zinc-blende gallium nitride
functional: PBE
ΔEf: -0.46 eV per atom
expt.: GaN (P63mc): formation enthalpy -100 kJ/mol

scandium niobate (I-4m2)
functional: PBEsol
ΔEf: -3.17 eV per atom

B3Al2P5 (R3m)
functional: PBE
ΔEf: -0.23 eV per atom

Hf2Cd (I4/mmm)
functional: PBEsol
ΔEf: -0.11 eV per atom

Na5Cl3Br2 (Immm)
functional: PBE
remark: doubtful: it includes the strain energy of another functional's geometry
ΔEf: -1.76 eV per atom

lithium metathioborate (I-42d)
functional: PBE
ΔEf: -0.81 eV per atom

P2Pb2O7 (Fd-3m)
functional: r2SCAN
ΔEf: -1.20 eV per atom

Co4GeP (P-6m2)
functional: PBE
ΔEf: -0.19 eV per atom

Zr8C3N5 (Cm)
functional: r²SCAN+rVV10
ΔEf: -1.71 eV per atom

SnI2, sheet
functional: PBE+D3
ΔEf: -0.74 eV per atom

LiPdGaF6 (P-31c)
functional: PET-MAD-S 1.6 (machine-learned potential)
ΔEf: -2.37 eV per atom

MnPtNi2 (Pmm2)
functional: SevenNet-0 (machine-learned potential)
ΔEf: -0.17 eV per atom